First-principles data

Compound & Symmetry & Theory & Remark & top zone-centre optical mode [1/cm] & observed \\
\hline
orthorhombic TiVCo$_{2}$Si$_{2}$ & Pmc2$_{1}$ & PET-OMat-S (machine-learned potential) & without LO-TO splitting & 465 & - \\
orthorhombic CrMoN$_{2}$ & Pmm2 & SevenNet-0 (machine-learned potential) & without LO-TO splitting & 649 & - \\
tetragonal CaSeO$_{4}$ (calcium selenate) & I4$_{1}$/a & PET-OMAD-S+D3(BJ) (machine-learned potential) & without LO-TO splitting & 848 & - \\
cubic indium nitride & - & rSCAN & without LO-TO splitting & 457 & InN (F-43m): highest zone-centre phonon = 457 cm⁻¹ (film, Raman scattering) \\